First-principles data

NbBi [I41md] | DFT-PBE | cell volume per atom 23 Å³/atom
orthorhombic vanadium tungsten niobium sulfide VW2NbS8 [Pmm2], P_S (site 3 of 4), 1 in 16 | MACE-MPA-0 (machine-learned potential) (remark: doubtful: it includes the strain energy of another functional's geometry) | ΔE_sub 1.3 eV
La2LuScO6 [P3m1] | HSE03 | theoretical bandgap 5.0 eV
monoclinic cesium gallium selenide CsGaSe3 [P21/c] | SevenNet-0 (machine-learned potential) | formation energy -0.8 eV/atom
monoclinic hafnium vanadium sulfide HfVS4 [Pc] | DFT-PBEsol | net spin moment 0.2 Bohr magnetons per atom
Sn2Sb2Se5 [Cm], (010) surface, 11.8 Å film | DFT-r2SCAN | theoretical bandgap 1.1 eV
rhombohedral ordered AlP0.2As0.8 [R3m], In_Al (site 1 of 5), 1 in 15 | PET-OMat-S (machine-learned potential) | ΔE_sub 0.6 eV
Y2InGaO6 [R3] | DFT-r2SCAN (remark: doubtful: it includes the strain energy of another functional's geometry) | formation energy -2.8 eV/atom
Pd2GeSi [P21], (100) surface, 9.8 Å film | DFT-PBEsol | surface energy per unit area 0.8 J/m^2
Ta2CS [R-3m], (11-20) surface, 4.9 Å film | DFT-PBE | WF 4.0 eV
B2 RhSc | rVV10 | cell volume per atom 17 Å³/atom; vs experiment: volume = 16.45 Å³/atom (diffraction)
VFeCoGe [F-43m], Ta substituting for V, 1 in 8 | WC (remark: doubtful: the average over energy may be far from the value at the Fermi level itself, and can even change the other way) | spin polarization near E_F 54.80 %
MnCo [P-6m2], (11-20) surface, 4.9 Å film | DFT-PBEsol (remark: doubtful) | surface energy per unit area 3.7 J/m^2
rhombohedral CdClNZn [R3m], (11-20) surface plane, 3.5 Å film | PBE+D3 | IP 5.3 eV
hexagonal Co3Ru intermetallic [P63/mmc], (0001) surface plane, 4.0 Å film | DFT-r2SCAN (remark: doubtful) | WF 4.9 eV
trigonal Mg6Se5Te [P31m] | MACE-MPA-0 (machine-learned potential) | transverse elastic wave velocity in the polycrystal 2.269 km s⁻¹ | Debye temperature from elastic constants 249.0 K
β-FeB [Pnma], (001) surface, 5.9 Å film | DFT-r2SCAN (remark: doubtful) | WF 4.7 eV; vs experiment: FeB (Pnma): work function = 3.6 eV
rhombohedral CNTiV [R3m], (11-20) surface plane, 8.8 Å film | DFT-PBEsol | surface energy per unit area 3.0 J/m^2
orthorhombic KHg2 intermetallic [Imma] | PET-MAD-S 1.6 (machine-learned potential) | formation energy -0.3 eV/atom; vs experiment: formation enthalpy = -18.5 kcal/mol, or -0.267 eV/atom (orthorhombic, 298 K)
rhombohedral N8Si3Zr3 [R3] | DFT-PBE (remark: doubtful: it includes the strain energy of another functional's geometry) | formation energy -1.0 eV/atom
KNaLi2Te2 [Pmma], (110) surface, 9.3 Å film | DFT-PBE (remark: doubtful: it includes the strain energy of another functional's geometry) | surface energy per unit area 0.3 J/m^2
orthorhombic ordered W0.125Mo0.875N [Pmm2], Sn_Mo (site 3 of 5), 1 in 14 | PET-MAD-S 1.6 (machine-learned potential) | ΔE_sub 3.1 eV
1T-TiSe2 [P-3m1], sheet, 1 layer | PBE+rVV10L | WF 5.3 eV
orthorhombic antimony(III) selenide (Sb2Se3) [Pnma] | PBE+D3(BJ) | harmonic average of the effective mass of holes over crystal directions 0.422 mₑ